CdS (P6<sub>3</sub>mc) by DFT-r2SCAN (remark: without LO-TO splitting) → ω<sub>max</sub>(Γ) 296 cm-1 [experiment: CdS (F-43m): highest zone-centre phonon 246 cm⁻¹ (film, 4.1 nm, 100 K, in situ resonant Raman)]
HfIrAgSn (I-4m2) by DFT-r2SCAN (remark: doubtful: the gap is so narrow that the bands may be inverted) → direction-averaged hole mass m<sub>h</sub> (harmonic mean) 0.320 mₑ
Ba<sub>3</sub>Se<sub>2</sub>Te (P-3m1) by DFT-PBEsol → theoretical minimum vertical band gap 1.812 eV
MnFeB<sub>2</sub> (Amm2) by DFT (LDA) → DOS within ~0.2 eV of E<sub>F</sub> 0.680 states/eV per atom, Fermi velocity averaged over the Fermi surface 2.661 10⁵ m/s, spin polarisation in the vicinity of the Fermi level -14.64 %, maximum spin magnetic moment on a single atom 1.717 μB
Ti2Ni2InBi (I-42d) by r2SCAN+rVV10 → theoretical electronic band gap 0.47 eV
TiPdS2 (R-3m) by PET-OMat-S (machine-learned potential) → elastic tensor component C<sub>44</sub> 13.81 GPa, Poisson's ratio (Hill) 0.325, longitudinal sound speed in the polycrystalline material 4.898 km/s, S-wave velocity of the polycrystalline material 2.493 km/s, Debye characteristic temperature from elastic data 315.7 K
TaMo<sub>2</sub> (P4/nmm) by EAM (force field) → cell volume per atom 16.3 A^3/atom
Ta<sub>10</sub>MoW (C2/m), +0.75% (001) biaxial strain by DFT-r2SCAN (remark: without LO-TO splitting) → ω<sub>max</sub>(Γ) 204 cm-1
Cd<sub>2</sub>Zr<sub>3</sub>O<sub>8</sub> (C2/m) by PBE0 → cell volume per atom 14.2 A^3/atom
Ga2Al3P2As3 (R3m) by PET-MAD-S 1.6 (machine-learned potential) → formation energy per atom -0.58 eV/atom
AlNbO<sub>4</sub> (I-4m2), -2% (001) biaxial strain by PET-OMat-S (machine-learned potential) → cell volume per atom 11.7 A^3/atom
Zr<sub>4</sub>V<sub>3</sub>CrGe<sub>4</sub> (C2/m) by r2SCAN+rVV10 → cell volume per atom 16.5 A^3/atom
orthorhombic ZrMo<sub>2</sub>O<sub>8</sub>, -1% uniaxial strain parallel to [010] by PET-OMAD-S (machine-learned potential) → cell volume per atom 18.0 A^3/atom [experiment: unstrained ZrMo2O8 (Pmn21): volume 17.87 Å³/atom (diffraction)]
MoNi<sub>2</sub>Cu (P4/mmm), at the lattice parameters of MoPt<sub>2</sub>Cu by DFT-r2SCAN → DOS within ~0.2 eV of E<sub>F</sub> 0.770 states/eV per atom, direction-averaged Drude plasma frequency 4.870 eV, intraband plasma frequency ω<sub>p</sub> (E ∥ ab) 4.995 eV, Drude plasma energy ħω_p along the c axis 4.608 eV, directionally averaged resistivity–mean free path product 10.16 10⁻¹⁶ Ω m², (ρλ)_ab 9.763 10⁻¹⁶ Ω m²
Hg<sub>5</sub>Se<sub>4</sub>Te (R3m) by DFT (LDA) → theoretical electronic band gap 0.00 eV
NbMnFe (Imma) by MACE-MPA-0 (machine-learned potential) → cell volume per atom 13.1 A^3/atom
Ti<sub>3</sub>GaC (Cmcm), -2.4% uniaxial strain parallel to [001] by DFT-r2SCAN → a 3.147 Å, b-axis length 10.75 Å, lattice parameter c 8.200 Å, calculated density 5.395 g/cm3, average nearest-neighbour interatomic distance 2.220 Å, d<sub>min</sub>(Ti–first shell) 2.101 Å
CdSiN<sub>2</sub> (I-42d), -2.25% (001) biaxial strain by DFT-PBEsol → cell volume per atom 11.6 A^3/atom
Ga<sub>2</sub>Te<sub>3</sub> (Cc) by GLLB-SC → theoretical minimum vertical band gap 1.372 eV
Ti<sub>4</sub>Mo<sub>4</sub>C<sub>3</sub>N (I4mm) by DFT-PBEsol → cell volume per atom 12.0 A^3/atom
CsRbV<sub>2</sub>As<sub>4</sub> (F-43m) by DFT-PBEsol → DOS within ~0.2 eV of E<sub>F</sub> 0.581 states/eV per atom
Hg<sub>2</sub>PdCu<sub>3</sub> (P-3m1) by DFT-HSE06 → DOS within ~0.4 eV of E<sub>F</sub> 0.258 states/eV per atom, highest Γ-point phonon frequency of the simulation cell 168.1 cm-1, ΔE<sub>mix</sub> vs. Pm-3m PdCu and Pm-3m HgCu -45.68 meV per atom
BaPbO<sub>3</sub> (C2/m) by DFT-PBEsol → cell volume per atom 17.6 A^3/atom [experiment: volume 15.47 Å³/atom (diffraction)]
Sb<sub>3</sub>AlPAs<sub>3</sub> (R3m) by TM (remark: doubtful: it relaxed to a cell whose proportions differ from the given one's by over 8%) → formation energy per atom 0.11 eV/atom
BaPdO3 (P6322), on the lattice of CaPdO3 by DFT-r2SCAN (remark: without LO-TO splitting) → ω<sub>max</sub>(Γ) 730 cm-1
Mg3MoP4 (Pmn21), +0.5% uniaxial strain along [100] by DFT-HSE06 → wavenumber of the lowest-lying optical phonon at the Brillouin zone centre (negative if imaginary) 59.52 cm-1
Rb<sub>2</sub>NaLiSe<sub>2</sub> (P-4m2), at the lattice parameters of Rb<sub>2</sub>NaLiS<sub>2</sub> by r2SCAN-L → theoretical electronic band gap 3.03 eV
Mg<sub>3</sub>Sc<sub>2</sub>Au<sub>2</sub>Zn (P-4m2) by DFT-PBEsol → wavenumber of the lowest-lying optical phonon at the Brillouin zone centre (negative if imaginary) 41.78 cm-1
Nb<sub>2</sub>CSb MAX phase by SevenNet-0 (machine-learned potential) → formation energy per atom -0.45 eV/atom
Si (Ia-3), at a pressure of 6 GPa by WC (remark: without LO-TO splitting) → ω<sub>max</sub>(Γ) 511 cm-1 [experiment: Si (diamond, Fd-3m) at ambient pressure: highest zone-centre phonon 15.56 THz, or 519 cm⁻¹ (Raman spectroscopy)]
Ge<sub>3</sub>Pb<sub>2</sub>C<sub>3</sub> (Fmm2) by DFT-PBEsol → cell volume per atom 17.3 A^3/atom
Cs4RbCuO2Te (P4/mmm), +3.38% shear strain between [110] and [001] by DFT-HSE06 (remark: without LO-TO splitting) → ω<sub>max</sub>(Γ) 603 cm-1